wurtsalt ZnZrN2 (#156), Al replacing Zr, assuming phase equilibrium with the bulk decomposition products | r2SCAN with HSE06 band edges | defect formation energy at the valence band maximum (q = +1) 3.88 eV | defect formation energy at the valence band maximum (q = 0) 3.19 eV | defect formation energy at the valence band maximum (q = -1) 3.20 eV
Ba2MgUO6 (barium magnesium uranium oxide) (#225), (100) surface, half a layer of Ba2O2 termination above MgUO4, from the bulk band edges | r2SCAN meta-GGA | electron affinity χ 1.9 eV
MgCoBO4 (Pnma), interstitial Co | r2SCAN with HSE06 band edges | zero-phonon line for hole capture in charge state +1 2.42 eV | structural relaxation energy after a defect of charge +1 captures a hole 0.47 eV | average phonon energy for hole capture in charge state +1 86 meV | lower bound on the electron–phonon coupling strength (Huang–Rhys S) for hole capture at defect charge +1 5.4 | classical barrier ΔEb for non-radiative hole capture in the +1 charge state 2.03 eV | luminescence peak if a centre of charge +1 captures a hole radiatively 1.95 eV
Sn2GeF8(001) (#12), Sn termination above F, from the bulk band edges | r2SCAN+rVV10 | ionization potential (IP) 6.7 eV
spinel Ni3O4 | r2SCAN meta-GGA | volume per atom 10 Å³ per atom
Ba2MgAs2 (barium magnesium arsenide) (#36), missing As atom, Wyckoff 4a (0, 0.44, 0.8), at the chemical potential limit that most favors the defect | r2SCAN+rVV10 with HSE06 band edges | defect formation energy at the valence band maximum (q = +2) -0.76 eV | defect formation energy at the valence band maximum (q = +1) -0.06 eV | defect formation energy at the valence band maximum (q = 0) 1.38 eV
MoPt2-type VPt2 (Immm), (001) surface, ending in Pt over V | r2SCAN meta-GGA | electron work function 5.1 eV
sinoite (Si2ON2), Ti in an interstitial position, defect formation energy minimized over growth conditions | r2SCAN with HSE06 band edges | defect formation energy at the valence band maximum (q = +3) -3.47 eV | defect formation energy at the valence band maximum (q = +2) -2.53 eV | defect formation energy at the valence band maximum (q = 0) 5.86 eV | defect formation energy at the valence band maximum (q = -1) 10.95 eV | defect formation energy at the valence band maximum (q = -3) 22.79 eV | defect formation energy at the valence band maximum (q = -4) 29.77 eV
anatase TiO2, complex of a missing Ti atom and H in an interstitial position | HSE06 hybrid DFT (remark: the host may rearrange around v_Ti–H_i(+1)) | net magnetic moment of the defect with charge +1 2 μB
CsBeAsO4(010) (#33), O termination above Cs, O and Be, from the bulk band edges | HSE06 hybrid DFT | electron affinity χ 0.6 eV
Cs4PbO4 (cesium lead oxide) (#14), (100) surface, Cs termination above Cs and O | r2SCAN+rVV10 | isotropic surface stress f (tensile positive) 0.6 N/m
CuAlSe0.75S1.25 (#122), random substitutional alloy | r2SCAN meta-GGA | ΔH_mix 7.5 meV atom⁻¹ | solid-solution interaction parameter W 0.064 eV per shared site | mass density 4.04 g/cm³ | unit-cell volume increase over the Vegard value -0.1 %
SnPO3F (#14), H in an interstitial position | DD-RSH-CAM | (-1/+1) transition level above the valence band 3.13 eV | (-1/+1) transition level below the conduction band 2.76 eV
Ba2NiSi3 (barium nickel silicide) (#189), neutral missing Ni atom, 1a position, fractional coordinates 0, 0, 0, nickel-rich environment | r2SCAN meta-GGA | defect formation enthalpy ΔHf 1.7 eV
ThNi2B2C (#139) | r2SCAN meta-GGA | computed band gap 0.0 eV; vs measured: band gap = 0 eV (a metal, no gap)
Cu2ZnSnSeS3 (#1), Al replacing Zn | r2SCAN with HSE06 band edges | (0/+1) donor level above the valence band 1.14 eV | donor ionization energy (0/+1) 0.01 eV